First-principles data

compound	space group	system	functional	volume [Å³/atom]	lab value
VWO5	Pmn21	-	CHGNet 0.3.0 (machine-learned potential)	13	-
ordered Sn$_{0.25}$Ge$_{0.75}$Se	C2/m, monoclinic	-	DFT (r2SCAN)	24	-
InNaO	P4/mmm, tetragonal	-2.4% isotropic strain within the (001) plane	DFT (PBEsol)	16	-
ZrTa$_8$AlC$_6$	P$\bar{6}$m2, hexagonal	+1.6% isotropic strain within the (0001) plane	SevenNet-l3i5 (machine-learned potential)	14	-
BiSb$_3$Se$_2$Te$_4$	R3m, rhombohedral	+3% isotropic strain within the (0001) plane	PBE+D3(BJ)	31	-
Hg$_3$S$_2$Te	I$\bar{4}$m2, tetragonal	-	PET-OMAD-S (machine-learned potential)	28	-
cubic Rb$_2$Se	-	+0.8% isotropic strain within the (110) plane	PET-MAD-S 1.6 (machine-learned potential)	44	unstrained Rb2Se (Fm-3m): volume 42.97 Å³/atom (diffraction)
LiCaP	P$\bar{6}$2m, hexagonal	-	DFT (PBE)	20	-